Calculated properties

When ordered Ga0.5Al0.5N (P63mc) is calculated with rev-vdW-DF2, the average volume per atom is 11 Å^3/atom. When Nb4Ru4CN3 (I4mm) is calculated with DFT-PBEsol, the average volume per atom is 12 Å^3/atom. We ran PET-MAD-S 1.6 (machine-learned potential) on selenium trioxide (SeO3) (R-3c) and found that its average volume per atom is 9 Å^3/atom. When SeO3 (P-421c) is measured, the volume is 15.32 Å³/atom (diffraction). When ZnWO4 (P2/c) is calculated with PET-OMAD-S (machine-learned potential), the average volume per atom is 11 Å^3/atom. In the lab, it shows a volume of 11.03 Å³/atom (diffraction). We ran MACE-MPA-0 (machine-learned potential) on Sc6AsP4Bi (C2/m) and found that its average volume per atom is 20 Å^3/atom. We ran DFT (LDA) on Mo5W4Al (P4/mmm) and found that its average volume per atom is 15 Å^3/atom. When WC-type molybdenum monocarbide (biaxially strained by +1.5% in the (0001) plane) is calculated with DFT-r2SCAN, the average volume per atom is 11 Å^3/atom. We ran r²SCAN+D3(BJ) on C18H8N4O2 (C2/m) (at 4 GPa) and found that its average volume per atom is 8 Å^3/atom. In the lab, C18H8N4O2 (C2/m) at ambient pressure shows a volume of 10.04 Å³/atom (296 K, diffraction). We ran CHGNet 0.3.0 (machine-learned potential) on AuCu intermetallic (Pm-3m) (biaxially strained by -2.4% in the (001) plane) and found that its average volume per atom is 15 Å^3/atom. As measured, unstrained AuCu (P4/mmm) has a volume of 14.39 Å³/atom (diffraction). When AgC2N3 (Pnma) (at 6 GPa) is calculated with PET-MAD-S 1.6 (machine-learned potential), the average volume per atom is 12 Å^3/atom. In experiments on AgC2N3 (Pnma) at ambient pressure, the volume is 14.53 Å³/atom (diffraction). We ran BLYP on Sr2LaTaO6 (strontium lanthanum tantalum oxide) (R-3) and found that its average volume per atom is 16 Å^3/atom. When Ag7Zn3 intermetallic (C2/m) (biaxially strained by -2% in the (001) plane) is calculated with DFT-r2SCAN, the average volume per atom is 16 Å^3/atom. We ran GFN1-xTB (tight binding) on PtPd7 intermetallic (Cmmm) (-1.5% axial strain in the [001] direction) and found that its average volume per atom is 16 Å^3/atom. We ran SevenNet-l3i5+D3(BJ) (machine-learned potential) on ordered ZnSn0.5Ge0.5P2 (C2) (chemically ordered, C2) and found that its average volume per atom is 21 Å^3/atom. We ran DFT-r2SCAN on La3BiSe2 (lanthanum bismuth selenide) (P-3m1) and found that its average volume per atom is 31 Å^3/atom. When Ba2CoNiN2 (Pmmm) is calculated with DFT-HSE06 (remark: doubtful), the average volume per atom is 19 Å^3/atom. We ran PET-MAD-S 1.6 (machine-learned potential) on ordered Sc0.6In0.2Al0.2N (R3m) (at 4 GPa) and found that its average volume per atom is 11 Å^3/atom. We ran DFT-PBEsol on ordered Sn0.5Ge0.5S0.25Se0.75 (I4/mmm) (at 3 GPa) and found that its average volume per atom is 22 Å^3/atom. When ScBN2 (C2/m) (-2% axial strain in the [100] direction) is calculated with DFT-r2SCAN, the average volume per atom is 9 Å^3/atom. We ran DFT-PBEsol on Pt3Co5Pd2 intermetallic (P3m1) and found that its average volume per atom is 13 Å^3/atom. When C6H11I3N2O (P21/c) (at 2 GPa) is calculated with PET-OMat-S (machine-learned potential), the average volume per atom is 13 Å^3/atom. In experiments on C6H11I3N2O (P21/c) at ambient pressure, the volume is 13.64 Å³/atom (150 K, diffraction). We ran SevenNet-l3i5 (machine-learned potential) on CoPdAu2Sn4 (C2/m) (-0.8% biaxial strain in the (100) plane) and found that its average volume per atom is 21 Å^3/atom. When FeCo2Si (iron cobalt silicide) (P4/mmm) is calculated with SevenNet-0 (machine-learned potential) (remark: doubtful: it relaxed to a cell whose proportions differ from the given one's by over 8%), the average volume per atom is 11 Å^3/atom. When lanthanum stannate (La2Sn2O7) (Fd-3m) (+3% axial strain in the [110] direction) is calculated with DFT-HSE06, the average volume per atom is 14 Å^3/atom.